DFT results

LDA gives Cl4 Zr1 [P2/c] an average volume per atom of 23.5 Å^3/atom. Measurements on it find a volume of 27.82 Å³/atom (diffraction).
GGA-PBEsol predicts that TiAlGa2O6 [R3] has an average volume per atom of 9.7 Å^3/atom.
GGA-PBE gives hawleyite (CdS) an average volume per atom of 25.9 Å^3/atom. In experiments on it, the volume is 24.81 Å³/atom (diffraction).
GGA-PBE predicts that WMo2 [Fmmm] has an average volume per atom of 15.9 Å^3/atom.
PBE+D3(BJ) predicts that AuCl [I41/amd] has an average volume per atom of 24.7 Å^3/atom.
PET-MAD-S 1.6+D3(BJ) (machine-learned potential) gives brucite MgH2O2 [P-3m1] an average volume per atom of 7.8 Å^3/atom. Experiment gives it a volume of 8.15 Å³/atom (diffraction).
PET-OMat-S (machine-learned potential) predicts that Fe3Ru [Pm-3m] has an average volume per atom of 11.4 Å^3/atom.
MACE-MPA-0+D3(BJ) (machine-learned potential) predicts that Ge1 Se6 Sn2 [C2/m] has an average volume per atom of 24.4 Å^3/atom.
PET-MAD-S 1.6 (machine-learned potential) gives ordered Mg0.75Zn0.25O [Pm-3m] an average volume per atom of 9.4 Å^3/atom.
GGA-PBE gives B19 MoIr [Pmma] an average volume per atom of 15.0 Å^3/atom. In the lab, it shows a volume of 14.64 Å³/atom (diffraction).
r²SCAN predicts that B2 C4 Sc3 Zr1 [Amm2] has an average volume per atom of 11.9 Å^3/atom.
MACE-MPA-0+D3(BJ) (machine-learned potential) gives As2 Br2 S1 Se1 [P21/m] (remark: doubtful: it relaxed to a cell whose proportions differ from the given one's by over 8%) an average volume per atom of 27.5 Å^3/atom.
PET-OMAD-S (machine-learned potential) predicts that ordered AlAs0.75Sb0.25 [Pmm2] has an average volume per atom of 24.3 Å^3/atom.
GGA-PBEsol gives Co1 Pt1 Si2 [Pmc21] an average volume per atom of 13.1 Å^3/atom.
PET-OMat-S (machine-learned potential) predicts that spinel CdAl2S4 [Fd-3m] has an average volume per atom of 19.9 Å^3/atom. When CdAl2S4 (I-4) is measured, the volume is 22.82 Å³/atom (diffraction).
PET-OMat-S (machine-learned potential) gives V3AsP2 [Cmcm] an average volume per atom of 14.0 Å^3/atom.
r²SCAN predicts that GeSi5 [P21/m] has an average volume per atom of 20.5 Å^3/atom.
GGA-PBEsol gives Ge1 Hf1 O8 W2 [Immm] an average volume per atom of 11.0 Å^3/atom.
PET-OMAD-S (machine-learned potential) gives InGa3Sb4 [P-43m] an average volume per atom of 30.0 Å^3/atom.
GGA-PBE gives Ba1 O12 Pb1 Sr2 Ti4 [P4/mmm] an average volume per atom of 12.5 Å^3/atom.
GGA-PBE gives Al2 As3 In4 Sb3 [Cm] an average volume per atom of 30.5 Å^3/atom.
GGA-PBEsol gives Ga1 In1 O3 [R-3] an average volume per atom of 11.1 Å^3/atom. Measurements on Ga1 In1 O3 (P63/mmc) find a volume of 11.42 Å³/atom (diffraction).
vdW-DF gives ordered In0.4Al0.2Ga0.4As [P1] an average volume per atom of 27.6 Å^3/atom.
GGA-PBEsol predicts that Al1 B1 P2 [P-4m2] has an average volume per atom of 15.7 Å^3/atom.
SevenNet-l3i5 (machine-learned potential) gives Hf1 O2 [P42/nmc] an average volume per atom of 11.3 Å^3/atom. In experiments on Hf1 O2 (P21/c), the volume is 11.53 Å³/atom (diffraction).
LDA gives Ge [I4/mmm] an average volume per atom of 23.6 Å^3/atom. When Ge (Fd-3m) is measured, the volume is 22.64 Å³/atom (298 K, diffraction).
GGA-PBEsol predicts that O6 Ru1 Sr2 Zr1 [I4/m] has an average volume per atom of 12.8 Å^3/atom.
GGA-PBEsol gives ordered AgAl0.5Ga0.5AsI [C2] an average volume per atom of 28.1 Å^3/atom.
LDA gives ordered Zn0.5Cd0.5Se [P-4m2] an average volume per atom of 22.4 Å^3/atom.
GFN1-xTB (tight binding) gives InGa3As4 [Amm2] an average volume per atom of 24.3 Å^3/atom.
GGA-PBEsol gives ordered Hf0.5Ti0.5N [P4/mmm] an average volume per atom of 10.4 Å^3/atom.
GGA-PBEsol predicts that α-Zr has an average volume per atom of 22.5 Å^3/atom. Experiment gives it a volume of 23.28 Å³/atom (diffraction).